In$_6$As$_5$N (P31m, trigonal), (0001) biaxial strain, ε = -1.2% | HSE06 | theoretical band gap: 0.00 eV
Mg$_2$CdZnO$_4$ (Pm, monoclinic), (001) biaxial strain, ε = +1.6% | GW (G0W0@PBE) | theoretical band gap: 2.37 eV
Ti2GaAl (P4/mmm), +0.75% biaxial strain in the (001) plane | PBEsol | theoretical band gap: 0.00 eV
Co$_3$NiSi$_4$ (R3, rhombohedral), at p = 12 GPa | PBE | theoretical band gap: 0.00 eV
shandite-type Ni3Sn2S2 (R-3m), at 20 GPa | LAK | theoretical band gap: 0.00 eV [experiment: Ni3Sn2S2 (R-3m) at ambient pressure: band gap = 0 eV (metallic, no gap)]
Ga$_4$PAs$_3$ (Pc, monoclinic) | LDA | theoretical band gap: 0.65 eV [experiment: Ga4PAs3 (alloy, F-43m): band gap = 1.72 eV (film, photoluminescence)]
hexagonal Na3Sb (P63/mmc), on the lattice of Na3Bi | PBEsol | theoretical band gap: 0.30 eV [experiment: Na3Sb (hexagonal, P63/mmc): band gap = 1.1 eV (n-type photocathode)]
Al$_2$AsNO$_8$ (P222, orthorhombic) | HSE06@PBE | theoretical band gap: 4.79 eV
ilmenite-type LiNbO3 (R-3) | HSE06@PBE | theoretical band gap: 5.88 eV [experiment: LiNbO3 (R3c): optical gap = 3.8 eV (optical absorption)]
GeSiO$_3$ (Amm2, orthorhombic) | r2SCAN | theoretical band gap: 3.17 eV
rock-salt CaSe (Fm-3m), +1.5% uniaxial strain along [110] | HSE06 | theoretical band gap: 3.09 eV [experiment: unstrained CaSe (NaCl type, Fm-3m): band gap = 3.85 eV (single crystal, 2 K, indirect, X conduction band to Γ valence band)]
GeSi$_3$ (R3m, rhombohedral), (0001) biaxial strain, ε = -1.2% | GFN1-xTB (tight binding) | theoretical band gap: 0.23 eV
LiHgSn (P6$_3$/mmc, hexagonal) | r2SCAN | theoretical band gap: 0.00 eV
TiVGe$_4$ (F222, orthorhombic) | rev-vdW-DF2 | theoretical band gap: 0.00 eV
AlBP$_2$ (P$\bar{3}$m1, trigonal) | PBEsol+D3(BJ) | theoretical band gap: 0.00 eV
cubic perovskite CsPbBr$_3$, [110], [001] shear strain component = +1.8% | HSE06@PBE | theoretical band gap: 1.92 eV
cubic Pt$_3$Al | PBEsol+SOC | theoretical band gap: 0.00 eV
Pt$_2$PdNiSi$_4$ (Pm, monoclinic) | BLYP | theoretical band gap: 0.00 eV
TaSnS$_4$ (P$\bar{6}$m2, hexagonal) | rVV10 | theoretical band gap: 0.00 eV
Hf$_3$VCN$_3$ (Amm2, orthorhombic), [010], [001] shear strain component = +3% | PBE | theoretical band gap: 0.00 eV
orthorhombic MgGeN$_2$, uniaxially strained by +1.5% along [001] | HSE06@PBE | theoretical band gap: 4.07 eV [experiment: MgGeN2 (Pna21): band gap = 4.28 eV (film, optical transmittance)]
GeBi$_3$InTe$_7$ (P3m1, trigonal), at p = 2 GPa | HSE06@PBE | theoretical band gap: 0.35 eV
C$_7$Si$_5$ (P3m1, trigonal) | LDA | theoretical band gap: 0.00 eV
SnPb3S4 (Cmmm), at 6 GPa | LDA | theoretical band gap: 0.00 eV